tetragonal Hf2Ge (No. 140) / MACE-MPA-0 (machine-learned potential) / cell volume per atom: 19.4 Å3/atom
cubic HfAuGa (No. 216), ε_biax = +3% in the (001) plane / PET-OMat-S (machine-learned potential) / cell volume per atom: 21.0 Å3/atom
CsNaS2 (Imm2) / AM05 / cell volume per atom: 36.0 Å3/atom
TaNi2Si2 (I4/mmm) / BLYP / cell volume per atom: 13.6 Å3/atom
AlInNb2O8 (P2) / PBEsol / cell volume per atom: 11.0 Å3/atom
trigonal Na2ThBr6 (No. 162) / LDA / cell volume per atom: 30.5 Å3/atom
monoclinic Hf4NbMoC6 (No. 12) / PBEsol / cell volume per atom: 11.6 Å3/atom
rhombohedral In3Al2Sb2As3 (No. 160), ε_[1-100] = -1%, uniaxial / r2SCAN+D3(BJ)-ATM / cell volume per atom: 28.3 Å3/atom
orthorhombic Rb2InBi (No. 63) / HSE06 / cell volume per atom: 43.0 Å3/atom
trigonal SrPbTeO6 (No. 149) / PET-OMat-S (machine-learned potential) / cell volume per atom: 15.9 Å3/atom
tetragonal Ag2Ni5 (No. 139) / r2SCAN (remark: doubtful) / cell volume per atom: 12.5 Å3/atom
In3ScO6 (R-3) / r2SCAN / cell volume per atom: 12.8 Å3/atom
tetragonal Zr5TaAu2 (No. 115) / HSE06 / cell volume per atom: 20.2 Å3/atom
cubic Ti3SnO8 (No. 215) / r2SCAN / cell volume per atom: 9.8 Å3/atom
hexagonal zinc telluride (No. 186), ε_[0001] = +1.5%, uniaxial / bond-order (force field) / cell volume per atom: 27.6 Å3/atom; vs experimental value: unstrained ZnTe (P63mc): volume 27.59 Å³/atom (diffraction)
GeSi3 (R3m) / MS-PBEl / cell volume per atom: 20.9 Å3/atom
tetragonal BeHg3S4 (No. 121) / WC / cell volume per atom: 22.0 Å3/atom
HfMoGe4 (C2/m) / LDA / cell volume per atom: 15.7 Å3/atom
tetragonal Li2MgZnSb2 (No. 115) / PBEsol / cell volume per atom: 22.5 Å3/atom
cubic perovskite CsHgF3 (Pm-3m), -1.2% biaxial strain in the (111) plane / LDA / cell volume per atom: 18.0 Å3/atom; vs experimental value: unstrained CsHgF3 (Pm-3m): volume 19.09 Å³/atom (diffraction)
trigonal VReS3Te (No. 156) / HSE06+D3(BJ) / cell volume per atom: 16.8 Å3/atom
cubic Sn3P4 (No. 215) / PBEsol / cell volume per atom: 24.1 Å3/atom
anatase (titania), ε_biax = +2% in the (100) plane / r2SCAN / cell volume per atom: 11.7 Å3/atom; vs experimental value: unstrained TiO2 (I41/amd): volume 11.35 Å³/atom (298 K, diffraction)
tetragonal Sc3HfCu2 (No. 123) / PBEsol / cell volume per atom: 18.4 Å3/atom
hexagonal MgGeO2 (No. 186) / LDA / cell volume per atom: 13.1 Å3/atom
orthorhombic BePb2S3 (No. 71) / PET-OMat-S (machine-learned potential) / cell volume per atom: 22.0 Å3/atom
rhombohedral Hg5S2Se2Te (No. 160) / r2SCAN+rVV10 / cell volume per atom: 28.7 Å3/atom
Cs2PbCl2At2 (I4/mmm), -2% uniaxial strain along [110] / LDA / cell volume per atom: 40.7 Å3/atom
trigonal BaCaLi2P2 (No. 164) / r2SCAN / cell volume per atom: 22.0 Å3/atom
tetragonal Hf3TiN4 (No. 139) / PET-OMAD-S (machine-learned potential) / cell volume per atom: 10.9 Å3/atom
C38-type manganese aluminum germanide / r2SCAN+rVV10 / cell volume per atom: 14.7 Å3/atom; vs experimental value: volume 15.15 Å³/atom (diffraction)
tetragonal Hf3TaN4 (No. 123) / HSE06 / cell volume per atom: 11.3 Å3/atom